Q: What does PET-OMat-S (machine-learned potential) give for MgCuS₂ (P-4m2)?
A: The c44 is 13.98 GPa, the Poisson's ratio (Voigt–Reuss–Hill average) is 0.419, the longitudinal sound velocity vl (polycrystalline) is 5.095 km s⁻¹, the transverse acoustic velocity vT in polycrystalline form is 1.900 km s⁻¹ and the Debye temperature derived from elastic moduli is 235.0 K.

Task: estimate the MACE-MPA-0+D3(BJ) (machine-learned potential) result for AlInSe₃ (R32).
Answer: c44 16.57 GPa, Poisson's ratio (Voigt–Reuss–Hill average) 0.368, longitudinal sound velocity vl (polycrystalline) 4.202 km s⁻¹, transverse acoustic velocity vT in polycrystalline form 1.922 km s⁻¹ and Debye temperature derived from elastic moduli 227.6 K

Q: What does PET-OMat-S (machine-learned potential) give for AuLiB₂C₂ (P-3m1)?
A: The c44 is 6.96 GPa.

Q: What does PET-OMat-S (machine-learned potential) give for Sn₂Zr₄CN (P-3m1)?
A: The c44 is 82.95 GPa.

Task: estimate the MACE-MPA-0 (machine-learned potential) result for Mn2Rh3Ni3 (P-4m2).
Answer: c44 123.5 GPa, Poisson's ratio (Voigt–Reuss–Hill average) 0.282, longitudinal sound velocity vl (polycrystalline) 5.827 km s⁻¹, transverse acoustic velocity vT in polycrystalline form 3.213 km s⁻¹ and Debye temperature derived from elastic moduli 454.8 K

Q: What does rev-vdW-DF2 give for delta-HfN?
A: The c44 is 116.9 GPa, the Poisson's ratio (Voigt–Reuss–Hill average) is 0.260, the longitudinal sound velocity vl (polycrystalline) is 5.991 km s⁻¹, the transverse acoustic velocity vT in polycrystalline form is 3.413 km s⁻¹ and the Debye temperature derived from elastic moduli is 500.2 K.
Experimentally, HfN (Fm-3m) has a C44 of 150 GPa (295 K, neutron scattering), a Poisson's ratio of 0.25 (cubic) and a Debye temperature of 291 K (NaCl type, 298 K, diffraction, X-ray Debye-Waller factors).

Q: What does PET-MAD-S 1.6 (machine-learned potential) give for Cs₂Rb₂PCl (R-3m)?
A: The c44 is 6.82 GPa, the Poisson's ratio (Voigt–Reuss–Hill average) is 0.276, the longitudinal sound velocity vl (polycrystalline) is 2.491 km s⁻¹, the transverse acoustic velocity vT in polycrystalline form is 1.385 km s⁻¹ and the Debye temperature derived from elastic moduli is 128.4 K.

Task: estimate the PBE result for Al₂NP (P-4m2).
Answer: c44 86.97 GPa

Task: estimate the SevenNet-l3i5 (machine-learned potential) result for Nb₂CaBaO₆ (P4/mmm).
Answer: c44 36.36 GPa, Poisson's ratio (Voigt–Reuss–Hill average) 0.335, longitudinal sound velocity vl (polycrystalline) 6.742 km s⁻¹, transverse acoustic velocity vT in polycrystalline form 3.356 km s⁻¹ and Debye temperature derived from elastic moduli 467.3 K

Q: What does PBE give for ordered AlSb₀.₇₅As₀.₂₅ (P-43m)?
A: The c44 is 38.96 GPa.

Task: estimate the MACE-MPA-0 (machine-learned potential) result for Na₆SiSe (P-6m2).
Answer: c44 7.20 GPa

Q: What does r2SCAN+rVV10 give for PdCo (Pm-3m) (in the unit cell of CoFe)?
A: The c44 is 194.4 GPa, the largest single-site spin moment (m_max) is 2.064 μB and the Poisson's ratio (Voigt–Reuss–Hill average) is 0.397.
Experiment gives unstrained PdCo (phase not stated) an ordered moment of 1.97 μB (for Co, neutron diffraction).